DFT results

LDA predicts that Ti4S2Se3Te3 (P3m1) has a volume per atom of 22.1 Å³ per atom.

GGA-PBE predicts that titanium disilicide (Fm-3m, cubic) has a volume per atom of 17.5 Å³ per atom. When TiSi2 (Fddd) is measured, the volume is 14.14 Å³/atom (diffraction).

PET-OMat-S (machine-learned potential) predicts that ordered Ge0.5Si0.5O2 (Cmmm, orthorhombic) has a volume per atom of 8.9 Å³ per atom.

GFN1-xTB (tight binding) gives diamond-cubic Ge (Fd-3m) a volume per atom of 24.4 Å³ per atom. Experiment gives it a volume of 22.64 Å³/atom (298 K, diffraction).

PET-OMAD-S (machine-learned potential) predicts that Cu3TaP2Cl2 (Fmm2) (at 3 GPa) has a volume per atom of 18.0 Å³ per atom.

PET-OMat-S (machine-learned potential) predicts that Nb5N6 (P63/mcm, hexagonal) ((11-20) biaxial strain, ε = +1.5%) has a volume per atom of 11.6 Å³ per atom. In experiments on unstrained Nb5N6 (P63/mcm), the volume is 11.02 Å³/atom (diffraction).

GGA-PBE predicts that Rb4Ni6AuSn2 (R-3m, rhombohedral) has a volume per atom of 25.4 Å³ per atom.

GGA-PBE predicts that Zr2HfSiO8 (I-4m2) has a volume per atom of 12.4 Å³ per atom.

PET-MAD-S 1.6 (machine-learned potential) gives SrTaNb2C6 (Cm, monoclinic) ((010) biaxial strain, ε = -1.2%) a volume per atom of 12.4 Å³ per atom.

GGA-PBEsol predicts that ordered Zr0.25Ti0.75O2 (C222, orthorhombic) has a volume per atom of 12.1 Å³ per atom.

GGA-PBE gives GeSi3 (P3m1) a volume per atom of 21.3 Å³ per atom.

GGA-PBE predicts that ordered Mg0.6Zn0.4O (Immm, orthorhombic) has a volume per atom of 9.8 Å³ per atom.

GGA-PBE gives RuIrNi2Si8 (P4/mmm) a volume per atom of 14.4 Å³ per atom.

PW91 predicts that In2PAs (R3m) has a volume per atom of 27.7 Å³ per atom.

PET-MAD-S 1.6 (machine-learned potential) gives barium acetylide (P6/mmm, hexagonal) a volume per atom of 12.4 Å³ per atom.

WC predicts that HfZrO4 (P-4m2) (+1.5% biaxial strain in the (100) plane) has a volume per atom of 11.2 Å³ per atom.